DFT results

crystal & symmetry & case & measured & functional & computed direct band gap [eV] \\
\hline
ScGaAl2N4 & Pm & -1.5% biaxial strain in the (100) plane, other dimensions held & - & HSE06 & 4.710 \\
HgZn₂PbSe₂Te₂ & Cm & - & - & B1WC & 1.879 \\
TlRb₂NaF₆ & R3̄ & -2.25% biaxial strain in (0001), no Poisson relaxation & - & DD-r2SCANH & 9.034 \\
In₃NaP₂Se₂ & P4̄m2 & - & - & PBEsol+D3(BJ) & 0.814 \\
zinc selenide (ZnSe) & R3m & - & ZnSe (zincblende, F-43m): band gap 2.7 eV (298 K) & r2SCAN & 1.913 \\
MgPb₂SSe₂ & Imm2 & at the lattice parameters of Pb₂CdSSe₂ & - & r2SCAN & 1.575 \\
tantalum pentoxide (Ta₂O₅) & Pmmn & [010] axis strained uniaxially by -1.5% & unstrained Ta2O5 (Amm2): band gap 4.0 eV (powder, diffuse reflectance) & vdW-DF-cx & 3.012 \\
pyrochlore Zr₂Lu₂O₇ & - & - & - & PBEsol & 2.259 \\